PBEsol run on wurtzite ZnO (P63mc), +0.5% biaxial strain in the (0001) plane finished: elastic constant C33 = 207.1 GPa, elastic constant C44 = 36.22 GPa, energy relative to the unstrained cell = 0.161 meV/atom, mean in-plane stress, positive in tension = 1.092 GPa, Poisson's ratio (Hill average) = 0.373, longitudinal speed of sound in a polycrystal = 5.878 km/s [experimental value: unstrained ZnO (P63mc): C33 = 210.9 GPa (single crystal, 300 K), longitudinal speed of sound = 6350 m/s; unstrained ZnO (wurtzite, P63mc): Poisson's ratio = 0.357 (single crystal, 293 K, Hill average from single-crystal constants, ultrasonic pulse); unstrained ZnO (zincite, P63mc): C44 = 44.1 GPa (single crystal, 298 K)]